{"formula": "WCu5", "sg": "R32", "xc": "MACE-MPA-0 (machine-learned potential)", "average volume per atom [Å^3/atom]": 12.6}
{"formula": "Zr2Ge", "sg": "I4/mcm", "xc": "HSE", "average volume per atom [Å^3/atom]": 19.9}
{"formula": "CaY3", "sg": "P-6m2", "xc": "WC", "average volume per atom [Å^3/atom]": 32.9}
{"formula": "WZrS2Se2", "sg": "P3m1", "case": "+1.6% biaxial strain in the (0001) plane", "xc": "GFN1-xTB (tight binding)", "remark": "doubtful: it relaxed to a cell whose proportions differ from the given one's by over 8%", "average volume per atom [Å^3/atom]": 20.5}
{"formula": "Mg3BN3", "sg": "P63/mmc", "case": "-2% biaxial strain in the (0001) plane", "xc": "HSE", "average volume per atom [Å^3/atom]": 12.0, "lab value": "unstrained Mg3BN3 (P63/mmc): volume = 12.46 Å³/atom (diffraction)"}
{"formula": "alpha-magnesium sesquicarbide", "case": "-3.6% biaxial strain in the (001) plane", "xc": "r²SCAN", "average volume per atom [Å^3/atom]": 12.1}
{"formula": "tin(IV) sulfide", "sg": "P21", "xc": "rev-vdW-DF2", "average volume per atom [Å^3/atom]": 29.0}
{"formula": "AlGe3C3N", "sg": "Pm", "xc": "HISS", "average volume per atom [Å^3/atom]": 11.4}
{"formula": "SrGaB2O6", "sg": "R-3", "xc": "r²SCAN", "average volume per atom [Å^3/atom]": 11.3}
{"formula": "niobium diboride", "sg": "Pmmn", "xc": "GGA-PBEsol", "average volume per atom [Å^3/atom]": 10.4}
{"formula": "MgLiCuSnS4", "sg": "I-4", "case": "+2% biaxial strain in the (001) plane", "xc": "GGA-PBEsol", "average volume per atom [Å^3/atom]": 21.2}
{"formula": "dimolybdenum nitride", "sg": "R-3m", "xc": "GGA-PBEsol", "average volume per atom [Å^3/atom]": 11.7, "lab value": "Mo2N (I41/amd): volume = 11.76 Å³/atom (diffraction)"}